DFT results

Formula & Symmetry & experimental value & Method & Result \\
\hline
C16H12Cl2O2S & P-1 & - & r2SCAN+rVV10 & formation energy relative to the convex hull 238 meV atom⁻¹; E_coh 5.05 eV/atom; mass density 1.62 g/cm³ \\
CaMn2Bi2 & P-3m1 & bulk modulus 38.6 GPa (trigonal La2O3-type, single crystal, 296 K, single-crystal XRD compression curve) & r2SCAN+rVV10 & band gap pressure coefficient -40.1 meV/GPa; calculated volume deformation potential of the band gap a_V 1.75 eV; calculated a_V (lowest direct gap) -3.33 eV; volume scaling exponent of the magnetic moment 0.20; bulk modulus 43.6 GPa \\
ScMg2HfPd4 & R-3m & - & r²SCAN & absorption cross section per particle volume (C_abs/V) for a small sphere immersed in water, 400 to 700 nm 31 μm²/μm³; absorption cross section per particle volume (C_abs/V) for a small sphere immersed in water, 700 to 1350 nm 4.4 μm²/μm³ \\
Ra2CmO4 & Pbam & - & r²SCAN & formation energy relative to the convex hull 66 meV atom⁻¹; E_coh 5.39 eV/atom; mass density 9.27 g/cm³; total magnetic moment 0.00 μB per formula unit; formation energy with SOC -2.841 eV/atom \\
GdMnTeO6 & C2/c & - & r2SCAN+U & E_VBM − E_VBM(opposite spin) 1.62 eV; opposite-spin CBM relative to the overall CBM 1.10 eV \\
Ca2MgWO6 & I4/m & - & r²SCAN & calculated band gap 3.68 eV \\
Na3PtPu3S8 & R-3m & - & r²SCAN & formation energy from the elements -1.58 eV/atom \\
Ca4ScSn3 & I4/mcm & - & r²SCAN & plasma energy 2.22 eV; root mean square (RMS) electron velocity on the Fermi surface 5.48 ×10⁵ m/s; resistivity–mean free path product (ρλ) 79.8 ×10⁻¹⁶ Ω m²; lowest free-carrier plasma energy 0.51 eV; ω_p,max 3.78 eV; ρλ along the most favorable axis 30.8 ×10⁻¹⁶ Ω m² \\
GeTeCl & P-1 & - & r2SCAN+rVV10 & m*_h (18° off [11−1]) 0.091 m_e; m_h* (17° from b) 0.46 m_e; m*_h (18° off [101]) 7.0 m_e \\
Na3Ce2VSe6 & C2/m & - & r2SCAN+rVV10 & calculated band gap 0.00 eV \\
SbOSe & C2 & - & r2SCAN+rVV10 & magnitude of e²qQ/h at the O site 5.26 MHz; highest nuclear quadrupole resonance frequency of oxygen 1.46 MHz; principal component of the electric field gradient at the selenium site 48.6 ×10²¹ V/m²; electric field gradient asymmetry η at the selenium nucleus 0.61 \\
Ba2HoInSe5 & Cmc21 & - & r2SCAN+rVV10 & mean Bader charge on barium atoms 1.46 e; mean Bader charge on holmium atoms 1.88 e; mean Bader charge on indium atoms 1.10 e; mean Bader charge on selenium atoms -1.18 e \\
ZnAlON & Pmc21 & - & HSE & calculated minimum direct band gap 2.51 eV; calculated band gap including spin-orbit coupling 2.51 eV \\
Ba2InGaO5 & Imma & - & r²SCAN & K/G 2.06; v_l 5.37 km/s; speed of sound (transverse waves) 2.92 km/s; average sound velocity 3.25 km/s; Debye temperature (Θ_D) 387 K; minimum lattice thermal conductivity 0.99 W/(m K) \\
Y2ZrRh3 & P-3m1 & - & r²SCAN & real part of the dielectric function at 633 nm -1.7; ε_2 at 633 nm 13 \\
YMn3B2 & P6/mmm & - & r²SCAN & atomic volume 12.3 Å3/atom \\